Calculated properties

At the WC level, MgCu2-type Al2Sr (remark: doubtful) shows a density of states within about 0.2 eV of the Fermi level of 0.525 states/eV per atom. According to PBE+U, double perovskite OsCoCa2O6 has a theoretical gap between filled and empty bands at the mesh's k-points, which can be wider than the band gap (0 if under 0.1 eV) of 0.00 eV. According to MACE-MPA-0 (machine-learned potential), Ga2AlP2Sb [P3m1] has a lowest optical phonon at the zone centre (negative if imaginary) of 54.78 cm⁻¹. At the AM05 level, AuCa2N [No. 225] (at a pressure of 5 GPa) (remark: doubtful: the gap is so narrow that the bands may be inverted) shows a hole mass (harmonic mean over directions) of 0.228 m_e. According to DFT (PBEsol), NiAs-type PbPt has a lattice constant a of 4.304 Å, a lattice constant c of 5.470 Å, a density of 15.22 g/cm³ and a mean distance to the nearest neighbour of 2.786 Å. Experiment gives PbPt (P63/mmc) a = 4.26, c = 5.47 Å (powder X-ray diffraction). At the MACE-MPA-0 (machine-learned potential) level, AlZnPt6 [No. 123] shows a volume of 15.1 Å³ per atom. At the HSE06 hybrid DFT level, TiZr2Hf2Se10 [No. 166] shows a theoretical band gap of 0.00 eV. According to PBE+D3(BJ), BiRbO2 [No. 166] (remark: doubtful: it includes the strain energy of another functional's geometry) has a formation energy of -1.34 eV per atom. At the DFT (PBE) level, L12 PtNi3 shows a density of states within about 0.2 eV of the Fermi level of 1.563 states/eV per atom, a spin polarisation near the Fermi level of -73.62 % and a largest spin moment on one atom of 0.732 μB. According to DFT (PBE), Ga4PAs3 [No. 38] (ε_[100] = +1.2%, uniaxial) has a hole mass (harmonic mean over directions) of 0.069 m_e, an energy relative to the unstrained cell of 1.051 meV/atom and a uniaxial stress, positive in tension of 1.286 GPa. According to HSE06@PBE, MgSnGe2O4 [Cm] has a theoretical band gap of 1.92 eV. According to PBE0@PBE, MgSn3O4 [I4mm] has a theoretical band gap of 2.69 eV. At the MACE-MPA-0 (machine-learned potential) level, TaTlO4 [No. 36] (+1.6% (001) biaxial strain) shows a volume of 14.8 Å³ per atom. At the LAK level, Pt2Si3 [No. 194] (-0.75% (0001) biaxial strain) shows a density of states within about 0.2 eV of the Fermi level of 0.251 states/eV per atom. At the PET-MAD-S 1.6 (machine-learned potential) level, Cd2HgSe3 [P3m1] shows a shear modulus (Hill average) of 14.29 GPa, a Young's modulus (Hill average) of 38.98 GPa, an elastic constant C11 of 71.62 GPa, an elastic constant C12 of 37.93 GPa, an elastic constant C13 of 33.57 GPa and an elastic constant C33 of 74.82 GPa. At the DFT (PBEsol) level, InGaAsSb [Pmm2] shows a shear modulus (Hill average) of 27.62 GPa and a Young's modulus (Hill average) of 70.60 GPa. At the PET-MAD-S 1.6 (machine-learned potential) level, Cd5PbTe6 [C2/m] shows a formation energy of -0.43 eV per atom. According to DFT (PBEsol), Mo2VSc [No. 10] (+1.5% (010) biaxial strain) (remark: without LO-TO splitting) has a highest zone-center phonon frequency of 292 cm⁻¹. According to PET-OMat-S (machine-learned potential), BeGeP2 [I-42d] (+3% uniaxial strain along [001], other dimensions held) (remark: without LO-TO splitting) has a highest zone-center phonon frequency of 572 cm⁻¹. At the DFT (PBE) level, SnIn2ZnO6 [No. 187] (at a pressure of 1.5 GPa) shows a lattice constant a of 3.539 Å, a lattice constant c of 12.00 Å, a density of 6.503 g/cm³, a mean distance to the nearest neighbour of 2.056 Å, a shortest distance from Sn to its first shell of neighbours of 1.986 Å and a longest distance from Sn to its first shell of neighbours of 2.043 Å. At the DFT (PBEsol) level, ScInGa2O6 [R3] (on the lattice of ScAl2InO6) shows a mean electron effective mass of 0.32 electron masses. At the optB86b-vdW level, a two-dimensional (2D) nanosheet of In3Se2S (+0.5% in-plane biaxial strain) (remark: doubtful) shows an electron affinity of 4.77 eV. At the SevenNet-0 (machine-learned potential) level, MoWN2 [No. 156] shows a volume of 12.0 Å³ per atom. At the DFT (PBEsol) level, RuTaO4 [P21/c] shows a volume of 10.1 Å³ per atom. At the HSE06+D3(BJ) level, Sn5CdO6 [No. 8] (ε_[100] = +1.5%, uniaxial) shows a theoretical smallest direct gap of 1.937 eV. At the DFT (PBEsol) level, AlGa3P4 [No. 8] (+1% (010) biaxial strain) shows a hole mass (harmonic mean over directions) of 0.243 m_e, an energy relative to the unstrained cell of 2.136 meV/atom and a mean in-plane stress, positive in tension of 1.790 GPa. At the r2SCAN meta-GGA level, MnCu2F6 [P21/c] shows a net magnetic moment of 0.33 μB per atom. According to DFT (PBE), SnIn3 [No. 8] has a theoretical band gap of 0.00 eV. In experiments on SnIn3 (I4/mmm), the band gap is 0 eV (a metal, no gap). According to rigid-ion Morse (force field), AlFeO3 [No. 155] (at a pressure of 4 GPa) has a lowest optical phonon at the zone centre (negative if imaginary) of 233.2 cm⁻¹. At the PET-OMat-S (machine-learned potential) level, a two-dimensional (2D) nanosheet of SnSe (+1% in-plane biaxial strain) shows an energy relative to the unstrained cell of 1.401 meV/atom and a mean in-plane stress, positive in tension of 0.461 N/m. At the DFT (PBE) level, ZrHfN2 [No. 123] (-0.8% (001) biaxial strain) shows a lowest optical phonon at the zone centre (negative if imaginary) of 173.7 cm⁻¹. According to DFT (PBE), KInS2 [R-3m] (+1.5% biaxial strain in the (0001) plane) has a mean electron effective mass of 0.22 electron masses.